Computed values

| Formula | Space group | System | Functional | Remark | Result | expt. |
|---|---|---|---|---|---|---|
| Hg8Zn3VSe12 | P1 | - | hybrid DFT (HSE06) | - | calculated bandgap energy 0.00 eV | - |
| MgHgCd2Se4 | I-42m | (102) surface | DFT (r2SCAN) | - | E_surf 0.36 J/m^2 | - |
| CeCoGa | C2/m | - | RPA on RPBE's orbitals, for PBEsol's lowest face | - | surface energy in the random phase approximation 1.63 J/m^2 | - |
| ordered Mg₀.₂Zn₀.₈S | I4̄ | - | DFT (r2SCAN) | - | G 32 GPa; modulus of elasticity 83 GPa | - |
| Pr2Tb3Si4 | P21/c | - | DFT (r2SCAN) | 4f moments left out; the magnetic order is undecided | largest site-resolved magnetic moment 0.10 μB; magnetization 0.06 T; spin polarization ratio at the Fermi energy (absolute value) 25 %; energy advantage of parallel spin alignment over the best alternative arrangement 4 meV per magnetic atom | - |
| Ba₅Ge₂N₆ | C2/c | - | DD-r²SCANH with spin-orbit coupling | - | calculated bandgap energy 2.64 eV | - |
| MgCrTi(PO4)3 | R3c | - | r²SCAN+U | - | E_form -2.74 eV atom⁻¹ | - |
| CsFe₄As₂ | R3̄m | - | DFT (r2SCAN) | - | B0 60 GPa | - |
| tetragonal yttrium pyrogermanate | - | - | DFT (r2SCAN) | - | average volume per atom 13.1 Å3/atom | volume = 13.01 Å³/atom (295 K, diffraction) |
| RbLiZn₂O₃ | P4₂/mnm | - | r²SCAN+rVV10 | - | average volume per atom 12.8 Å3/atom | volume = 13.08 Å³/atom (diffraction) |
| LaCu₄ | I4̄m2 | - | DFT (r2SCAN) | - | B0 94 GPa | - |
| Ba8Sr8Ca8Mo8O47S | Imm2 | - | hybrid DFT (HSE06) | - | calculated band-gap energy (incl. SOC) 2.90 eV | - |
| La4Bi2O9 | P1 | - | hybrid DFT (HSE06) | - | net magnetic moment μ 0.00 Bohr magnetons per atom | - |
| CoPS (cobalt phosphosulfide) | P2₁3 | - | hybrid DFT (HSE06) | - | calculated bandgap energy 2.08 eV | CoPS (pyrite-type derivative, tetragonal): band gap = 0.4 eV (298 K) |
| CdAl₂Se₄ (cadmium aluminum selenide) | Fd3̄m | - | G0W0 with spin-orbit coupling | - | calculated bandgap energy 2.79 eV | CdAl2Se4 (I-4): optical gap = 2.95 eV (assuming a direct transition, at room temperature, by optical transmittance and reflectance, on a single crystal) |
| CrB-type HfAl(112) | Cmcm | - | DFT (r2SCAN) | - | work function 4.01 eV | - |
| rhombohedral BiAlO3 | R3c | - | RPA on RPBE's orbitals, for r²SCAN's lowest face | - | surface energy in the random phase approximation 0.87 J/m^2 | - |
| double perovskite Nd₂CoMnO₆ | - | - | r²SCAN+U | - | G 78 GPa; modulus of elasticity 204 GPa | - |
| BaCdSe₂ | Pnma | - | hybrid DFT (HSE06) | - | calculated bandgap energy 2.08 eV | - |
| Sc₂SiS | Cmcm | - | hybrid DFT (HSE06) | - | average volume per atom 17.8 Å3/atom | - |
| NaHf₃N₄(0001) | P6₃/mmc | - | DFT (PBEsol) | - | E_surf 0.94 J/m^2 | - |
| CrMnPt6 | P4/mmm | - | DFT (r2SCAN) | the magnetic order is undecided | net magnetic moment μ 0.00 Bohr magnetons per atom | - |
| La2Ir2In | C2/c | - | DFT (r2SCAN) | - | net magnetic moment μ 0.00 Bohr magnetons per atom | - |
| Pr2InGe2 | P4/mbm | - | DFT (r2SCAN) | - | average volume per atom 25.4 Å3/atom | volume = 24.66 Å³/atom (diffraction) |